Simulation summary

Within PBE linear response, Monte Carlo, Fe3Si in Fm-3m, No. 225 (transition: Curie) is found to have a Curie temperature by linear response of 670 K. In experiments on it, the Curie temperature is 840 K (roughly).

Within PBE linear response, Monte Carlo, Mn2TiGe2 in I4/mmm, No. 139 (transition: Curie) is found to have a Curie temperature by linear response of 416 K.